Formula & Space group & System & Functional & Remark & Cell volume per atom [A^3/atom] & measured \\
\hline
zircon-type ScVO4 & I41/amd & - & vdW-DF3-opt2 & - & 11.8 & volume = 11.72 Å³/atom (diffraction) \\
Mg₂B₃ & C2/m, No. 12 & - & r²SCAN & doubtful: the cell's symmetry or starting geometry may have kept it from a lower structure & 13.5 & - \\
CoGa₂SSe₃ & P1, No. 1 & - & r²SCAN & not the ground state & 23.0 & - \\
kesterite Cu2ZnGeS4 & I-4 & - & GGA-PBEsol & - & 18.3 & - \\
SrLaPd₂As₂ & Imm2, No. 44 & - & MACE-MPA-0 (machine-learned potential) & - & 23.2 & - \\
EuNi₄Sb₂ & P4₂/mnm, No. 136 & - & r²SCAN & - & 16.7 & - \\
CO2 & P42/mnm & - & CHGNet 0.3.0+D3(BJ) (machine-learned potential) & - & 15.7 & CO2 (Pa-3): volume = 14.82 Å³/atom (150 K, diffraction) \\
TiFe6Ge4Si2 & P6/mmm & - & GGA-PBEsol & doubtful & 12.5 & - \\
AgBC₄N₄ & P4̄3m, No. 215 & - & PET-OMat-S (machine-learned potential) & - & 19.2 & - \\
Al₅N₃PAs & R3m, No. 160 & at 5 GPa & r²SCAN & - & 13.7 & - \\
GeF₄ & C2/c, No. 15 & +3% biaxial strain in the (010) plane & vdW-DF-cx & - & 14.5 & unstrained GeF4 (I-43m): volume = 16.50 Å³/atom (diffraction) \\
Au3Zn & Immm & - & GGA-PBEsol & - & 16.4 & Au3Zn (Cmce): volume = 16.26 Å³/atom (diffraction) \\
LaFe₄Al₈ & I4/mmm, No. 139 & -2.25% biaxial strain in the (001) plane & r2SCAN+rVV10 & doubtful & 14.5 & - \\
KSeO₄ & P1̄, No. 2 & - & MACE-MPA-0 (machine-learned potential) & - & 18.4 & - \\
Cd₃HgZn₄Se₈ & R3m, No. 160 & at 3 GPa & GGA-PBEsol & - & 24.2 & - \\
Y₄CSeS & Imma, No. 74 & - & r²SCAN & - & 23.8 & - \\
GePTe3 & R-3 & - & MACE-MPA-0+D3(BJ) (machine-learned potential) & - & 28.0 & - \\
Ru₂CoNiSi₄ & Cmmm, No. 65 & - & r²SCAN & - & 11.7 & - \\
Pb2PtO2F2 & I4/mmm & - & SevenNet-l3i5 (machine-learned potential) & - & 16.7 & - \\
Ag₃AsSe₃ & R3c, No. 161 & - & SevenNet-l3i5 (machine-learned potential) & - & 24.9 & volume = 23.06 Å³/atom (diffraction) \\
Zr3Rh2PdAlIn2 & Amm2 & - & r²SCAN & - & 18.5 & - \\
skutterudite LaOs₄As₁₂ & - & at 9 GPa & PET-OMAD-S (machine-learned potential) & - & 17.3 & - \\
MgSc₂Ni & P4/mmm, No. 123 & - & PET-OMat-S (machine-learned potential) & - & 19.8 & - \\
GaAlBi₂ & Pmm2, No. 25 & - & BEEF-vdW & - & 34.3 & - \\
BaRhO₆I & P312, No. 149 & at 10 GPa & GGA-PBEsol & doubtful: two programs disagree under PBEsol & 14.2 & - \\
In₇GaN₅As₃ & P3m1, No. 156 & - & PET-OMat-S+D3(BJ) (machine-learned potential) & - & 19.3 & - \\
Zr₄PtSi₄ & C2/m, No. 12 & - & GGA-PBEsol & - & 16.9 & - \\
La2Ni2SnSiAs2 & P4mm & +1% biaxial strain in the (001) plane & GGA-PBEsol & - & 21.1 & - \\
MgZr₄N₅ & I4/m, No. 87 & - & r²SCAN & - & 11.8 & - \\
Cr₃Pt & Pm3̄m, No. 221 & - & GGA-PBEsol & - & 12.3 & Cr3Pt (Pm-3n): volume = 13.03 Å³/atom (diffraction) \\
CdSc2Zr & P4/mmm & - & BEEF-vdW & - & 23.1 & - \\
RuIn₃ & P4₂/mnm, No. 136 & -2.4% uniaxial strain along [100] & HSE & - & 22.1 & - \\